Computed values

Task: estimate the rev-vdW-DF2 result for Hf₃S₅Te [R3, no. 146].
Answer: harmonic mean of the directional hole effective masses 0.389 m₀

Task: estimate the MS-PBEl result for Ta₃NbMn₂Ru₆ [I4mm, no. 107].
Answer: magnetization M 0.7 μ_B/atom

Task: estimate the GAM result for the (110) Ni₂AgCu₅ surface [Pmm2, no. 25] (10.4 Å film).
Answer: work function Φ 4.6 eV

Q: What does GGA-PBEsol give for Sr₂Pd₂Bi₃ [C2/m, no. 12]?
A: The formation enthalpy is -0.6 eV atom⁻¹.

Task: estimate the r²SCAN result for Hf₃TiC₃N [Amm2, no. 38].
Answer: reflectance R at λ = 589 nm 32.74 %, n(589 nm) 2.991, k at 589 nm 1.363, n(193 nm) 2.162 and k at 193 nm 1.887

Q: What does HSE03 give for CoNi [Pnma, no. 62]?
A: The DOS near EF (about ±0.2 eV) is 0.516 states/eV per atom, the spin polarization P close to the Fermi level is -56.23 % and the highest spin moment of any atom is 2.140 μ_B.
In experiments on CoNi (alloy, Fm-3m), the ordered moment is 1.8 μB (for Co, neutron diffuse scattering).

Task: estimate the HSE result for Cd substituting for Al in LiAlO2 [I41/amd] (1 in 10).
Answer: substitutional energy 8.8 eV

Q: What does HSE give for the (100) FePt₂Ni surface [I-4m2, no. 119] (9.3 Å film)?
A: The work function Φ is 4.7 eV.

Task: estimate the HSEsol result for the (110) Rb₂Cu₂HfTe₄ surface [C2/m, no. 12] (11.9 Å film).
Answer: E_vac − E_VBM 4.7 eV

Q: What does optB86b-vdW+U+SOC give for a cobalt substitutional on boron in SrB₂PtO₆ [R-3, no. 148] (1 in 8)?
A: The total spin moment per cell is 3.988 μ_B, the highest spin moment of any atom is 3.037 μ_B and the largest absolute orbital contribution to an atom's magnetic moment is 0.112 μ_B.

Q: What does GGA-PBEsol give for the (10-10) surface of Mg5Y [R32] (6.4 Å film)?
A: The work function Φ is 3.6 eV.

Task: estimate the SevenNet-0 (machine-learned potential) result for Y₂ScGe₂ [P4/mbm, no. 127].
Answer: Voigt–Reuss–Hill shear modulus 24.06 GPa, Hill-averaged Young's modulus 65.03 GPa, C11 105.9 GPa, C12 55.53 GPa, C13 59.64 GPa and C33 94.69 GPa

Q: What does rVV10 give for an antimony substitutional on selenium (next to 4 La and 1 Se) in lanthanum diselenide (LaSe₂) [C2/m, no. 12] (1 in 16) (remark: doubtful: the moment doesn't fit the electron count, so bands are partly filled on this k-mesh)?
A: The total spin moment per cell is 0.839 μ_B and the highest spin moment of any atom is 0.159 μ_B.

Q: What does r²SCAN give for an antimony substitutional on sulfur in Na₂Al₂SSe₃ [C2, no. 5] (1 in 6)?
A: The total spin moment per cell is 1 μ_B and the highest spin moment of any atom is 0.353 μ_B.

Q: What does MACE-MPA-0 (machine-learned potential) give for the (110) MgHf₂In₃ surface [P4/mmm, no. 123] (8.8 Å film)?
A: The γ_surf is 1.0 J/m².

Task: estimate the r²SCAN result for the (010) HfPdSi surface [P2₁/m, no. 11] (7.8 Å film).
Answer: γ_surf 2.3 J/m²

Q: What does rev-vdW-DF2 give for the (11-20) Si₃CGe₂ surface [P3m1, no. 156] (5.5 Å film)?
A: The work function Φ is 4.9 eV.

Q: What does ωB97X give for a phosphorus substitutional on oxygen (site 2 of 2) in SZO (SrZrO₃) [Pnma, no. 62] (1 in 24) (remark: doubtful)?
A: The calculated maximum bandgap in the neighbourhood of the Fermi energy is 6.658 eV.

Q: What does PET-OMat-S (machine-learned potential) give for the (001) face of rubidium triiodide (RbI₃) [Pnma, no. 62] (14.7 Å film)?
A: The γ_surf is 0.0 J/m².

Q: What does TASK give for a neutral selenium vacancy defect (site 3 of 3) in Pb₈Se₅Te₃ [R-3m, no. 166] (48-atom cell)?
A: The calculated maximum bandgap in the neighbourhood of the Fermi energy is 0.744 eV and the calculated highest occupied to lowest unoccupied eigenvalue gap is 0.656 eV.

Q: What does r²SCAN give for a neutral barium vacancy defect in Ba₂La₂Co₄O₁₁ [Pmmm, no. 47] (38-atom cell)?
A: The DOS near EF (about ±0.4 eV) is 0.376 states/eV per atom, the spin polarization P close to the Fermi level is -45.54 %, the total spin moment per cell is 25.31 μ_B and the highest spin moment of any atom is 2.478 μ_B.

Task: estimate the r²SCAN result for a neutral nitrogen vacancy defect (next to 2 Al and 2 Ga) in InGaAl₃N₅ [Cm, no. 8] (30-atom cell) (remark: doubtful: the run may have ended in a false, metastable or unconverged electronic or spin state).
Answer: total spin moment per cell 0.333 μ_B and highest spin moment of any atom 0.027 μ_B

Task: estimate the rMS-RPBEl result for Sn5Pb3S2Se2Te4 [I4mm].
Answer: calculated band-gap energy 0.0 eV

Q: What does HSE give for a sulfur substitutional on nitrogen in Mn₇PdN₂ [P4/mmm, no. 123] (1 in 8)?
A: The highest spin moment of any atom is 4.181 μ_B.

Task: estimate the DFT-LDA result for the (110) Na₂LiRhH₆ surface [Fm-3m, no. 225] (10.2 Å film).
Answer: calculated band-gap energy 2.7 eV

Task: estimate the PET-OMat-S (machine-learned potential) result for Ag₂AlGaS₂Te₂ [C2, no. 5].
Answer: average volume per atom 26 Å³ per atom

Task: estimate the HSE result for the (0001) Nb₂W₄Mo₃ surface [P-3m1, no. 164] (8.2 Å film).
Answer: work function Φ 4.1 eV

Q: What does HSE give for a neutral zirconium-on-tellurium antisite defect (site 2 of 2) in Zr₂Te [C2/m, no. 12] (36-atom cell, Zr-rich) (remark: doubtful: it includes the strain energy of another functional's geometry)?
A: The E_form is 1.8 eV.

Q: What does HSE give for a neutral aluminum vacancy defect (next to 9 Al and 3 Cu) in TiCuAl₂ [P1, no. 1] (36-atom cell)?
A: The DOS near EF (about ±0.4 eV) is 0.531 states/eV per atom.

Task: estimate the GGA-PBEsol result for PbCdSn₂S₄ [Imma, no. 74].
Answer: formation enthalpy -0.5 eV atom⁻¹

Q: What does PET-OMAD-S (machine-learned potential) give for Y2C electride [R-3m]?
A: The formation enthalpy is -0.3 eV atom⁻¹.

Q: What does DFT-LDA give for the (100) FeNi₄Al surface [C2/m, no. 12] (7.6 Å film)?
A: The DOS near EF (about ±0.2 eV) is 0.961 states/eV per atom, the spin polarization P close to the Fermi level is -43.50 % and the highest spin moment of any atom is 2.736 μ_B.